crystal	space group	case	functional	remark	formation energy [eV/atom]	experiment
Pd2Co2GeSi	P-6m2	-	BLYP	not the ground state; doubtful: it includes the strain energy of another functional's geometry	0.12	-
thiospinel nickel cobalt sulfide	-	-	optB86b-vdW	doubtful: it includes the strain energy of another functional's geometry	-0.64	-
TiAg2BaSe4	I222	-	DFT (PBE)	doubtful: it includes the strain energy of another functional's geometry	-0.95	-
ordered ZrSi0.875Ge0.125	C2/m	-	DFT (PBEsol)	-	-0.65	-
ZrV2N3	P-3m1	-	DFT (PBEsol)	-	-1.38	-
OsRe2B2	P4/mbm	-	r2SCAN meta-GGA	-	-0.05	-
MnAg2GeO4	Pc	-	PBE+U	-	-1.41	-
ordered Ba0.5Ca0.5TiO3	Cmcm	-	DFT (PBEsol)	-	-3.21	-
SnVTl4F12	P-3m1	-	DFT-LDA	-	-2.47	-
MoSeTe	Imm2	Imm2 chemical order, 55% hetero-pairs	rev-vdW-DF2	-	-0.46	-
In3AsSb2	P3m1	-	DFT (PBEsol)	-	-0.10	-
InMn2AlSn2	P4mm	spins ferromagnetic	DFT (PBEsol)	doubtful: it includes the strain energy of another functional's geometry	0.04	-
Zn2La	Imma	-	PBE+D3	-	-0.33	formation enthalpy -101.1 kJ/mol (powder, 298 K, solution calorimetry in liquid tin)
ZrSc2PbO6	I-42m	-	DFT (PBE)	doubtful: it includes the strain energy of another functional's geometry	-2.76	-
IrPt2NiSi4	Pm	-	MACE-MPA-0 (machine-learned potential)	-	-0.64	-
GaY3P4	Pm-3m	-	DFT (PBEsol)	-	-1.13	-
NbSiC2	P3m1	-	LAK	doubtful: it includes the strain energy of another functional's geometry	-0.04	-
Sn2CsAsBr2	P-6m2	-	SevenNet-l3i5 (machine-learned potential)	-	-0.78	-
TiNiSi4	Amm2	-	DFT (PBEsol)	-	-0.31	-
ScInO3	Pm-3m	-	DFT (PBE)	-	-1.78	-
NaCl-type yttrium monoselenide	-	-	PET-OMAD-S (machine-learned potential)	-	-1.86	-
GeBi2In2S7	P-3m1	-	rev-vdW-DF2	doubtful: the reference from which the result counts may be unsound	-0.51	-
RuNbPb2O6	P4/mmm	-	DFT (PBE)	-	-1.54	-
iron platinum (FePt)	Pm-3m	-	SCAN	not the ground state; doubtful: it includes the strain energy of another functional's geometry	-0.29	FePt (P4/mmm): formation enthalpy -46 kJ/mol (high-temperature direct synthesis calorimetry)
MgO	Fm-3m	-	r2SCAN meta-GGA	doubtful: it includes the strain energy of another functional's geometry	-3.04	formation enthalpy -3.118 eV/atom (298 K, Kubaschewski thermochemical tables)
TiSi3C4	P3m1	-	MACE-MPA-0 (machine-learned potential)	-	-0.17	-
In4Au	Ccce	-	DFT (PBEsol)	-	-0.12	-
ordered MoS1.5Se0.5	P3m1	-	optB88-vdW	-	-0.96	-
TiSnSr2O6	Pmm2	-	SevenNet-l3i5 (machine-learned potential)	-	-2.66	-
Ni9Pt2Mn	P4/mmm	-	PET-OMat-S (machine-learned potential)	-	-0.08	-
Al3Ga2N2As3	Cm	-	PET-OMat-S (machine-learned potential)	-	-0.42	-
ordered Mg0.5Cd0.5Te	P-4m2	-	DFT (PBEsol)	-	-0.60	-